Task: estimate the DFT-r2SCAN result for lithium aluminum diselenide (Pna2_1, #33).
Answer: net magnetic moment 0.0 μB per atom

Q: What does AMSET without the carriers' screening of phonons (r2SCAN's bands fitted to HSE06's, with spin-orbit coupling) give for lithium metagallate (Pna2_1, #33)?
A: The share of polar phonons in the pure crystal's scattering of holes at 600 K is 85 %, the ratio of the best axis's peak power factor with holes at 600 K by AMSET to the worst axis's at that doping is 1.3, the peak power factor with holes at 600 K by AMSET along the best axis is 3.9 μW/(cm K²), the conductivity with 10¹⁹ holes per cm³ at 600 K by AMSET is 2 S/cm and the mobility with 10¹⁹ holes per cm³ at 600 K by AMSET is 1 cm²/(V s).

Task: estimate the r2SCAN, with independent particles result for Tl2Y6C (Fm-3m, #225).
Answer: film's extinction coefficient k at 365 nm 1.92 and film's refractive index n at 365 nm 2.46

Q: What does DFT-HSE06 give for Sn3Bi2Te6 (R-3m, #166)?
A: The calculated least direct gap is 0.57 eV.

Q: What does r2SCAN with the coupling to phonons give for Nb2HfC3 (P-3m1, #164)?
A: The Sommerfeld coefficient γ in r2SCAN is 6.07 mJ/(mol K²).

Q: What does r2SCAN+rVV10 give for ZnBaPF (P4/nmm, #129)?
A: The volume is 20 Å³ per atom.
Measurements on ZnBaPF (P4/nmm) find a volume of 20.42 Å³/atom (293 K, diffraction).

Q: What does DFT-r2SCAN give for SrGe2O5 (Pbam, #55)?
A: The density is 5.60 g/cm³, the energy above competing phases is 42 meV/atom and the cohesive energy is 5.19 eV/atom.

Q: What does r2SCAN+rVV10 give for SnAlLiSe4 (I-4, #82)?
A: The density is 4.26 g/cm³, the energy above competing phases is 29 meV/atom and the cohesive energy is 3.68 eV/atom.

Q: What does DFT-r2SCAN give for L10 PtCo?
A: The largest atomic moment is 2.20 μB, the magnetisation is 1.07 T, the size of the spin polarisation at Fermi level is 59 % and the lead of parallel spins over the best other order is 25 meV per magnetic atom.
When it is measured, the ordered moment is 1.7 μB (for Co, on a powder) and the net moment is 1.2 μB/atom.

Q: What does DFT-r2SCAN give for LuY3N4 (Cmmm)?
A: The volume is 14 Å³ per atom.

Task: estimate the DFT-r2SCAN result for Bi2WO6 (Pca21).
Answer: electronic permittivity 5.68, lowest optical vibration at Γ 36 cm⁻¹, highest vibration at Γ, with the longitudinal shift 985 cm⁻¹ and mean frequency of the polar vibrations 80 cm⁻¹

Task: estimate the DFT (LDA) result for ScSe5 (Cmcm, #63).
Answer: bulk modulus 30 GPa

Task: estimate the DFT-r2SCAN result for Ti2CuO5 (C2/c, #15).
Answer: formation energy -2.6 eV per atom

Q: What does DFT-r2SCAN give for Zn4KP3 (R-3m, #166) (temperature: 300, doping: 20)?
A: The complexity factor with 10²⁰ holes per cm³ at 300 K is 2.8, the peak power factor with holes at 300 K for 10 fs is 8.9 μW/(cm K²), the peak power factor with holes at 300 K for 10 fs along the best axis is 13.4 μW/(cm K²) and the ratio of the best axis's peak power factor with holes at 300 K to the worst axis's at that doping is 39.1.

Task: estimate the r2SCAN+rVV10 result for TlEr3Te2 (Immm).
Answer: density 9.44 g/cm³, energy above competing phases -7 meV/atom and states at Fermi level 0.22 per eV per atom

Q: What does r2SCANh give for CaCN2 (R-3m) (remark: without LO-TO splitting)?
A: The highest zone-center phonon frequency is 2089 cm⁻¹.
In experiments on it, the highest zone-centre phonon is 2031 cm⁻¹ (powder, IR absorption).

Task: estimate the DFT-HSE06 result for α-MnMoO4-type chromium(III) vanadate (remark: without scattering by spins).
Answer: lattice thermal conductivity along a at 300 K by the Boltzmann equation in HSE06 11.56 W/(m K), lattice thermal conductivity along b at 300 K by the Boltzmann equation in HSE06 10.29 W/(m K), lattice thermal conductivity along c at 300 K by the Boltzmann equation in HSE06 12.29 W/(m K), mean lattice thermal conductivity with one isotope of each element at 300 K by the Boltzmann equation in HSE06 11.51 W/(m K) and lattice thermal conductivity in its best direction at 300 K by the Boltzmann equation in HSE06 12.77 W/(m K)

Task: estimate the HSEsol result for Ge3Te4 (Pna2_1, #33).
Answer: calculated band gap 0.2 eV

Q: What does PBEsol+DMFT at 600 K with no U on the anions give for manganese(II) metasilicate (C2/c, #15)?
A: The photon energy at which an insulator's absorption reaches 5 per μm by DMFT is 5.2 eV, the absorption coefficient at 633 nm by DMFT is 0.0 per μm, the reflectance at 633 nm by DMFT is 8 %, the gap of the paramagnet in DMFT's optics is 2.9 eV and the solar absorptance of a 200 nm film by DMFT is 0.3 %.

Task: estimate the DFT-r2SCAN result for Y4MgIr (F-43m).
Answer: shear modulus 23 GPa and Young's modulus 61 GPa

Q: What does rev-vdW-DF2 give for SnZnY (P6_3/mmc, #194)?
A: The formation energy is -0.7 eV per atom.

Task: estimate the DFT-r2SCAN result for Ga10MgO16 (R3m, #160).
Answer: net magnetic moment 0.0 μB per atom

Task: estimate the r2SCAN+U, from the elastic constants result for β′-MoO3 (P21/c).
Answer: longitudinal sound speed of a polycrystal 4.50 km/s, shear sound speed of a polycrystal 3.05 km/s and Debye temperature from the elastic constants 412 K
As measured, MoO3 (Pnma) has a Debye temperature of 340 K (calorimetric, specific heat).

Task: estimate the DFT-r2SCAN result for the (111) surface plane of FeMnSi2 (P2_1, #4).
Answer: surface energy 2.0 J/m²

Q: What does r2SCAN+U give for 8H hexagonal barium manganese trioxide?
A: The largest atomic moment is 2.57 μB, the magnetisation is 0.00 T and the lead of parallel spins over the best other order is -71 meV per magnetic atom.
In the lab, BaMnO3 (P63cm) shows an ordered moment of 1.31 μB (for Mn, at 1.7 K, by neutron diffraction, on a powder).

Q: What does Boltzmann equation in r2SCAN+U give for ZrNiLa2O6 (P2_1/c, #14)?
A: The share of the lattice thermal conductivity that is tunnelling between modes at 300 K by the Boltzmann equation in r2SCAN+U is 12.00 % and the mean width of the phonons, as a share of their frequency, in r2SCAN+U at 300 K is 2.9 %.

Q: What does AMSET without the carriers' screening of phonons (r2SCAN's bands fitted to HSE06's, with spin-orbit coupling) give for Ga2AlTe3 (C2/m) (temperature: 600, bands: hse06, carriers: holes, doping: 19)?
A: The mobility of holes at 600 K by AMSET is 12 cm²/(V s), the mobility of holes at 600 K by AMSET along the second-best axis is 11 cm²/(V s), the share of polar phonons in the pure crystal's scattering of holes at 600 K is 81 %, the rate at which polar phonons scatter holes in the pure crystal at 600 K is 125.0 per ps, the mobility with 10¹⁹ holes per cm³ at 600 K by AMSET is 10 cm²/(V s) and the conductivity with 10¹⁹ holes per cm³ at 600 K by AMSET is 16 S/cm.

Q: What does phonons alone in r2SCAN, at 300 K give for Lu4S3 (R-3m, #166)?
A: The mean free path of electrons at 300 K in r2SCAN is 5.4 nm.

Q: What does DFT-r2SCAN give for AlRhCa (Pbcm, #57)?
A: The net magnetic moment is 0.0 μB per atom.

Task: estimate the DFT-r2SCAN result for Y5PbTe4 (I4/m, #87).
Answer: formation energy -1.4 eV per atom

Q: What does Boltzmann equation in r2SCAN, with Al's mass set to 114.8 give for CuAu-I AlInAs2 (temperature: 300, mass of: Al, mass: 114.8)?
A: The mean lattice thermal conductivity at 300 K by the Boltzmann equation in r2SCAN, with one element's mass changed is 27.34 W/(m K), the lattice thermal conductivity in its best direction at 300 K by the Boltzmann equation in r2SCAN, with one element's mass changed is 28.30 W/(m K), the lattice thermal conductivity in its worst direction at 300 K by the Boltzmann equation in r2SCAN, with one element's mass changed is 25.41 W/(m K), the ratio of the best direction's lattice thermal conductivity to the worst's at 300 K by the Boltzmann equation in r2SCAN, with one element's mass changed is 1.11, the mean lattice thermal conductivity with one isotope of each element at 300 K by the Boltzmann equation in r2SCAN, with one element's mass changed is 27.36 W/(m K) and the mean width of the phonons, as a share of their frequency, at 300 K by the Boltzmann equation in r2SCAN, with one element's mass changed is 0.91 %.

Task: estimate the DFT-r2SCAN result for the (10-10) surface plane of Al2CaP2 (P6_3/mmc, #194).
Answer: surface energy 0.9 J/m²